DFT results

formula, symmetry, system, theory, remark, computed electronic band gap [eV], measured
GaPO4, "I-4, no. 82", "+1.5% uniaxial strain along [110], other dimensions held", HSE06, -, 6.8, unstrained GaPO4 (P3121): band gap 7.1 eV
Ga4AlN4As, "I-4m2, no. 119", -, HSE06, -, 0.0, -
Ba2SrWO6, "Fm-3m, no. 225", on the lattice of Ba2CaWO6, GW (G₀W₀@PBEsol), -, 4.5, -
GeS, "Cmc21, no. 36", on the lattice of SnS, r2SCAN+rVV10, -, 1.8, unstrained GeS (Pnma): band gap 1.8 eV (300 K)
ScBiO4, "C2/c, no. 15", on the lattice of YBiO4, HSE06, -, 2.2, -
FrAt, "Pm-3m, no. 221", -, HSE06, -, 3.4, -
Na3HF2, "Immm, no. 71", "+1.6% uniaxial strain along [001], other dimensions held", GW (G₀W₀@r2SCAN), -, 8.3, -
TaTe4, P4/mcc, +1.12% shear strain between [110] and [001], HSE06, -, 0.0, "unstrained TaTe4 (P4/mcc): band gap 0 eV (metallic, no gap)"
HfPt2, Cmcm, -, r2SCAN+SOC, -, 0.0, -
rock-salt ZnO, Fm-3m, -, HSEsol, -, 2.6, "ZnO (phase not stated): band gap 3.44 eV (4 K, direct)"
LuScAu2O6, "P2/m, no. 10", -, optB88-vdW, doubtful: the gap is so narrow that the bands may be crossed or inverted, 0.0, -
MgYSc2O, P4/mmm, -, PBEsol, -, 0.0, -
Be2ZnCdS4, "Pc, no. 7", -, PBEsol, -, 2.9, -
SnSi2Ge3, Cm, +1% biaxial strain in the (001) plane, HSE06, -, 0.7, -
CsCdZn3As3, "Pmm2, no. 25", -, r2SCAN, -, 0.3, -
η-AuSn4, Ccce, +0.8% biaxial strain in the (010) plane, HSE06, -, 0.0, -